Calculated properties

As1 Te1 Y1 in P4/nmm, tetragonal, under 3 GPa by r²SCAN (remark: without LO-TO splitting) -> maximum zone-center phonon frequency (no LO-TO splitting) 198 1/cm
Ge1 Li2 Ra1 Se4 in I-42m, tetragonal, +1.6% (001) biaxial strain by r²SCAN (remark: without LO-TO splitting) -> maximum zone-center phonon frequency (no LO-TO splitting) 281 1/cm
super-Cmcm indium monoantimonide, uniaxial [001] strain of -1.2% by PBEsol (remark: without LO-TO splitting) -> maximum zone-center phonon frequency (no LO-TO splitting) 133 1/cm [observed: unstrained InSb (F-43m): highest zone-centre phonon = 179.5 cm⁻¹ (300 K, THz-TDS and far-FTIR reflectivity)]
B6 Sc1 V2 in P6/mmm, hexagonal by PET-OMat-S (machine-learned potential) (remark: without LO-TO splitting) -> maximum zone-center phonon frequency (no LO-TO splitting) 960 1/cm